{"formula": "TlCuTe2", "sg": "P4/nmm", "xc": "r2SCAN+rVV10", "average volume per atom [Å³/atom]": 28}
{"formula": "LaTiN2", "sg": "P4/nmm", "xc": "DFT-PBEsol", "average volume per atom [Å³/atom]": 14}
{"formula": "Sr3Ni7Si4", "sg": "P63/mmc", "xc": "r2SCAN+rVV10", "average volume per atom [Å³/atom]": 17}
{"formula": "KAgO2", "sg": "Cmcm", "xc": "r2SCAN+rVV10", "average volume per atom [Å³/atom]": 18}
{"formula": "Sr2YH7", "sg": "Immm", "xc": "rev-vdW-DF2", "average volume per atom [Å³/atom]": 13}
{"formula": "Li(H2S)(SH)", "sg": "C2/m", "xc": "rev-vdW-DF2", "average volume per atom [Å³/atom]": 17}
{"formula": "Cs2Ni3S4", "sg": "Fmmm", "xc": "r2SCAN+rVV10", "average volume per atom [Å³/atom]": 24}
{"formula": "NaLiZn2P2", "sg": "P-3m1", "xc": "r2SCAN+rVV10", "average volume per atom [Å³/atom]": 18}
{"formula": "BaPt4Ge12", "sg": "Im-3", "xc": "DFT-PBE", "average volume per atom [Å³/atom]": 20}
{"formula": "LuWRe", "sg": "Imma", "xc": "DFT-r2SCAN", "average volume per atom [Å³/atom]": 19}
{"formula": "Zr2Se3", "sg": "Immm", "xc": "r2SCAN+D4", "average volume per atom [Å³/atom]": 23}
{"formula": "monoclinic K2TeBr6", "sg": "P21/c", "observed": "volume 33.61 Å³/atom (diffraction)", "xc": "r2SCAN+rVV10", "average volume per atom [Å³/atom]": 33}
{"formula": "KLiO", "sg": "P4/nmm", "xc": "r2SCAN+U", "average volume per atom [Å³/atom]": 18}
{"formula": "HoPdHS", "sg": "P4/nmm", "xc": "DFT-r2SCAN", "average volume per atom [Å³/atom]": 14}
{"formula": "ThNi3Zn2", "sg": "P6/mmm", "xc": "DFT-r2SCAN", "average volume per atom [Å³/atom]": 15}
{"formula": "Ba2Cu2I", "sg": "P-6m2", "xc": "DFT-r2SCAN", "average volume per atom [Å³/atom]": 33}
{"formula": "Ag3Tl7", "sg": "P63mc", "xc": "DFT-r2SCAN", "average volume per atom [Å³/atom]": 26}
{"formula": "LuIrP", "sg": "Pnma", "xc": "DFT-r2SCAN", "average volume per atom [Å³/atom]": 16}
{"formula": "Pb3V2O8", "sg": "R-3m", "observed": "volume 16.27 Å³/atom (diffraction)", "xc": "DFT-r2SCAN", "average volume per atom [Å³/atom]": 15}
{"formula": "LiMgPdAl", "sg": "F-43m", "xc": "DFT-r2SCAN", "average volume per atom [Å³/atom]": 15}
{"formula": "RaSeO3", "sg": "Pm-3m", "xc": "r2SCAN+rVV10", "average volume per atom [Å³/atom]": 14}
{"formula": "Na2H(OH)", "sg": "P21/m", "xc": "r2SCAN+rVV10", "average volume per atom [Å³/atom]": 12}
{"formula": "Sc2HfSe4", "sg": "Cmmm", "xc": "DFT-r2SCAN", "average volume per atom [Å³/atom]": 22}
{"formula": "K2Al2As2O7", "sg": "P-3m1", "xc": "r2SCAN+rVV10", "average volume per atom [Å³/atom]": 16}